Computed values

| Compound | Space group | Case | Functional | Elastic-constant Debye temperature T$_D$ [K] | lab value |
|---|---|---|---|---|---|
| CsLi$_3$F$_4$ | Pm$\bar{3}$m | - | DFT (PBE) | 308.3 | - |
| BAlP$_2$ | R3m | - | DFT (PBEsol) | 689.6 | - |
| LaPd$_2$Pb | P4/mmm | - | PET-OMAD-S (machine-learned potential) | 139.7 | - |
| ScInAlN$_3$ | P3m1 | - | DFT (PBEsol) | 695.7 | - |
| RuCuAl$_2$ | P4/mmm | - | r2SCAN meta-GGA | 526.9 | - |
| MgZn$_2$Te$_3$ | P3m1 | - | DFT (PBEsol) | 205.4 | - |
| wurtzite InN | P6$_3$mc | +1.2% biaxial strain in the (0001) plane | DFT (PBEsol) | 375.5 | unstrained InN (P63mc): Debye temperature = 660 K (calorimetric, fit over narrow temperature range, heat capacity Debye fit) |
| Au | Fm-3m | - | DFT-LDA | 154.6 | Debye temperature = 165 K (compiled low-temperature limit) |
| ZrWN | P3m1 | - | r2SCAN meta-GGA | 450.0 | - |